Calculated properties

Calculations on the (10-10) surface of RuIr2Co2 in P-3m1 (4.6 Å film) with GGA-PBEsol yield a specific surface energy of 3.21 J/m^2.
Calculations on Ba8S7O in #164 with HSE yield a density of 4.507 g/cc, a mean distance to the closest neighbouring atom of 3.054 angstrom, a length of lattice vector a of 8.653 angstrom, a c lattice constant of 7.609 angstrom, an average distance d_avg from O to the 6 nearest atoms of 2.991 angstrom and an average distance d_avg from S to the 6 nearest atoms of 3.163 angstrom.
Calculations on a CoNiZnGe(110) slab in #216 (film 4.0 angstroms in thickness) with GGA-PBEsol yield a vacuum work function of 4.68 eV.
Calculations on a TaRuCo(10-10) slab in #194 (film 3.6 angstroms in thickness) with r²SCAN yield a vacuum work function of 4.16 eV.
With r2SCAN+rVV10, we obtain for a neutral In monovacancy (site 3 of 3) in In3AlN3As in #6 (32 atoms per supercell) a near-Fermi-level density of states (DOS, window half-width ≈ 0.4 eV) of 0.208 states/eV per atom.
Calculations on LaIrRhAs2 in #129 with MACE-MPA-0 (machine-learned potential) yield a bulk modulus B of 130 GPa.
With MGGAC, we obtain for a 2D form of PoHgSe2 in #12 (4 monolayers) a calculated E_gap of 1.14 eV.
Calculations on a neutral N monovacancy (site 3 of 5) in InAl5N5P in #8 (36 atoms per supercell) with HSE yield a calculated largest Eg near the Fermi energy of 0.617 eV and a calculated E_LUMO − E_HOMO of 0.000 eV.
Calculations on a vanadium atom occupying a Si lattice site in Cu2SiS3 in #36 (substitution level 1/6) with HSE yield a calculated E_LUMO − E_HOMO of 0.795 eV, a total spin moment per cell of 1 μ_B and a highest spin moment of any atom of 1.189 μ_B.
Calculations on Hf2InB2 in Cmmm with HSE yield a calculated E_gap of 0.00 eV.
With r2SCAN+D3(BJ), we obtain for an In atom occupying a Se lattice site (site 1 of 2) in selenium disulfide in #1 (substitution level 1/12) a highest spin moment of any atom of 0.158 μ_B.
Calculations on a neutral Sr vacancy in Sr2AuBi in P4/mmm (32-atom cell) with rev-vdW-DF2 yield a near-Fermi-level density of states (DOS, window half-width ≈ 0.4 eV) of 0.360 states/eV per atom.
With BEEF-vdW, we obtain for a neutral Si vacancy in TiSi in Cmcm (24-atom cell, Ti-rich) (remark: doubtful: it includes the strain energy of another functional's geometry) an E_form of 1.17 eV.
Calculations on HNiOCl in #160 with PBEsol+U yield a highest spin moment of any atom of 1.714 μ_B.
With HSE, we obtain for a Ga atom occupying a Hg lattice site in Ag2HgSiS4 in #121 (substitution level 1/4) (remark: doubtful) a total spin moment per cell of 0.500 μ_B and a highest spin moment of any atom of 0.142 μ_B.
With MACE-MPA-0 (machine-learned potential), we obtain for the (100) surface of Mg2Cd3Te5 in Imm2 (9.2 Å film) a specific surface energy of 0.21 J/m^2.
Calculations on the (001) surface of TiPd2 in I4/mmm (4.3 Å film) with BEEF-vdW yield a near-Fermi-level density of states (DOS, window half-width ≈ 0.2 eV) of 1.023 states/eV per atom.
With DFT-LDA, we obtain for a neutral Mg monovacancy (14-fold site) in CaMg6Cu6 in #191 (39-atom supercell, referenced to the pure elements) (remark: doubtful: it includes the strain energy of another functional's geometry) an E_form of 0.20 eV.
With PET-OMAD-S (machine-learned potential), we obtain for a neutral As-on-Cu antisite defect (site 1 of 3) in Ca2Cu4GeAs3 in #115 (30-atom supercell, referenced to the pure elements) an E_form of 1.87 eV.
Calculations on BaCa3Sn2Sb4 in C2 with PET-MAD-S 1.6 (machine-learned potential) yield an isotropic shear modulus μ (Hill approximation) of 19.14 GPa, a Young's modulus (Voigt–Reuss–Hill average) of 49.57 GPa, a maximum zone-centre vibrational frequency of the computational cell of 173.2 cm⁻¹, an enthalpy of mixing ΔH_mix from the Immm end members Ba2SnSb2 and Ca2SnSb2 of 24.77 meV/atom, a Poisson's ratio (Hill) of 0.295 and a longitudinal wave speed cL in a polycrystal of 3.550 km s⁻¹.
Calculations on a neutral S monovacancy (site 1 of 3) in Ba2Sn3S8 in #12 (26 atoms per supercell) with HSE yield an average outward displacement of the defect's nearest neighbors of 0.132 angstrom and a maximum change in position of a host atom of 0.426 angstrom.
Calculations on a S atom occupying a Ge lattice site in antifluorite magnesium germanide (25% S substitution) with vdW-DF3-opt1 yield a calculated E_LUMO − E_HOMO of 0.000 eV.
With HSE, we obtain for a (100) slab of CaNiPN (with a thickness of about 7 Å, orientation given in the ordered crystal's own axes) (remark: doubtful: this k-mesh is coarse for a metal) a vacuum work function of 3.09 eV.
With GGA-PBEsol, we obtain for Sc3Pd7 in #2 a length of lattice vector a of 4.007 angstrom, a b lattice parameter of 5.564 angstrom and a c lattice constant of 7.518 angstrom.
Calculations on a Mn atom occupying a Cd lattice site (site 2 of 3) in ordered Mg0.5Cd0.5S in #156 (substitution level 1/9) with r2SCAN+rVV10 yield a total spin moment per cell of 5 μ_B and a highest spin moment of any atom of 4.349 μ_B.
With r2SCAN+D3(BJ)-ATM, we obtain for a neutral native Ti interstitial in cubic rubidium hexafluorotitanate in #225 (36-atom supercell, referenced to the pure elements) (remark: doubtful: the run may have ended in a false, metastable or unconverged electronic or spin state) an E_form of 0.23 eV.
Calculations on Co2Te2ClBr in #25 with HSE (remark: doubtful) yield a near-Fermi-level density of states (DOS, window half-width ≈ 0.4 eV) of 0.222 states/eV per atom.
With r2SCAN+rVV10, we obtain for a neutral Ti monovacancy in Ti3Ir2NiAl3 in #189 (27-atom supercell, referenced to the pure elements) an E_form of 3.63 eV.
Calculations on Si substituting for Rh in RhSn2 in I4/mcm (1 in 8) with PET-MAD-S 1.6 (machine-learned potential) yield a ΔE_sub of 2.25 eV.
With HSE, we obtain for the (001) surface of LaCoO3 in Pnma (5.4 Å film) a calculated E_gap of 2.66 eV. When bulk LaCoO3 (R-3c) is measured, the band gap is 0.3 eV (at an unstated temperature, by optical conductivity).
With optB86b-vdW, we obtain for a Sc3SnO(100) slab in #127 (film 9.2 angstroms in thickness) (remark: doubtful: it includes the strain energy of another functional's geometry) a specific surface energy of 1.48 J/m^2.
With r²SCAN, we obtain for ZnAuAg3 in #8 a near-Fermi-level density of states (DOS, window half-width ≈ 0.4 eV) of 0.264 states/eV per atom.